DFT results

Task: estimate the GGA-PBE result for TiZrC2 (space group P4/mmm).
Answer: elastic Debye temperature 774.6 K

Task: estimate the GGA-PBEsol result for PbGe3S4 (space group Pm).
Answer: hole mass (harmonic mean over directions) 1.740 m_e

Task: estimate the GGA-PBEsol result for HgMgS₂ (space group P4/mmm).
Answer: density 6.247 g/cm³, mean distance to the nearest neighbour 2.674 Å, lattice constant a 3.782 Å, lattice constant c 5.371 Å and mean distance from the Mg site to its 6 nearest neighbours 2.678 Å

Q: What does optB88-vdW give for Ge₃Sn₃N₈ (space group Imm2)?
A: The volume is 12.4 Å³ per atom.

Q: What does r²SCAN give for PbCd₅S₂Se₄ (space group Cm)?
A: The electron effective mass is 0.22 electron masses.

Q: What does DFT-LDA give for TaW5CN5 (space group P3m1)?
A: The density of states within about 0.4 eV of the Fermi level is 0.414 states/eV per atom.

Q: What does MACE-MPA-0 (machine-learned potential) give for Ba₂CuTlO₅ (space group P4/mmm) (+1% (001) biaxial strain)?
A: The energy relative to the unstrained cell is 1.488 meV/atom and the mean in-plane stress, positive in tension is 1.458 GPa.

Experiment gives unstrained Al2Cu (I4/mcm) a volume of 14.96 Å³/atom (diffraction).
Q: What does r²SCAN give for Al₂Cu (space group C2/m) (-1% (001) biaxial strain)?
A: The volume is 14.0 Å³ per atom.

Task: estimate the SevenNet-0 (machine-learned potential) result for SrZrGaSb (space group Amm2) (remark: doubtful: it relaxed to a cell whose proportions differ from the given one's by over 8%).
Answer: volume 28.0 Å³ per atom

Q: What does PBE+D3(BJ) give for Ga₄Se₃S (space group P3m1) (+2% (0001) biaxial strain)?
A: The hole mass (harmonic mean over directions) is 0.196 m_e, the energy relative to the unstrained cell is 6.129 meV/atom and the mean in-plane stress, positive in tension is 2.130 GPa.

Task: estimate the GGA-PBE result for Ba2ZrPbO6 (space group P4/mmm).
Answer: electron effective mass 0.19 electron masses

Q: What does PET-MAD-S 1.6 (machine-learned potential) give for Th₅Sb₃ (space group P6₃/mcm)?
A: The volume is 30.3 Å³ per atom.

Q: What does SevenNet-0 (machine-learned potential) give for HfZr3O8 (space group Amm2) (-1% biaxial strain in the (001) plane)?
A: The volume is 11.4 Å³ per atom.

Q: What does GGA-PBE give for TiNb (space group R-3m) (at p = 10 GPa)?
A: The change in volume is -6.334 %.

Task: estimate the r²SCAN result for Zr3SiO8 (space group Pmmm).
Answer: hole mass (harmonic mean over directions) 1.127 m_e

Q: What does GGA-PBEsol give for Ag₂FCl (space group P4/mmm)?
A: The elastic constant C11 is 67.87 GPa, the elastic constant C12 is 63.85 GPa, the elastic constant C13 is 49.69 GPa, the elastic constant C33 is 120.6 GPa and the elastic constant C44 is -0.61 GPa.

Task: estimate the WC result for MgZnTi₂O₆ (space group R3).
Answer: electron effective mass 3.12 electron masses

Task: estimate the DFT-LDA result for a two-dimensional crystal of GeSe.
Answer: hole mass (harmonic mean over directions) 0.118 m_e

Task: estimate the GGA-PBEsol result for MgZn₇O₈ (space group C2/m) (+1% (001) biaxial strain).
Answer: longest distance from Mg to its first shell of neighbours 2.128 Å and strain normal to the (001) plane -0.977 %

Q: What does MACE-MPA-0 (machine-learned potential) give for InGaS₃ (space group R32)?
A: The formation energy is -0.48 eV per atom.

Task: estimate the MACE-MPA-0 (machine-learned potential) result for a two-dimensional crystal of Nb₂Se₂STe (uniaxial strain of +2% in the sheet plane, transverse to the shortest primitive vector).
Answer: energy relative to the unstrained cell 3.028 meV/atom and uniaxial stress, positive in tension 1.388 N/m

Q: What does PBE+D3(BJ) give for Ga₂TeSe (space group P-6m2)?
A: The lattice constant a is 3.937 Å, the lattice constant c is 16.21 Å, the density is 5.279 g/cm³, the mean distance to the nearest neighbour is 2.511 Å, the shortest distance from Te to its first shell of neighbours is 2.638 Å and the longest distance from Te to its first shell of neighbours is 2.638 Å.

Task: estimate the RPBE result for B2 CuTi (space group Pm-3m).
Answer: calculated band gap 0.00 eV

Q: What does GGA-PBE give for Ba₂ZrSnO₆ (space group P4/mmm)?
A: The elastic constant C33 is 265.1 GPa and the elastic constant C44 is 87.73 GPa.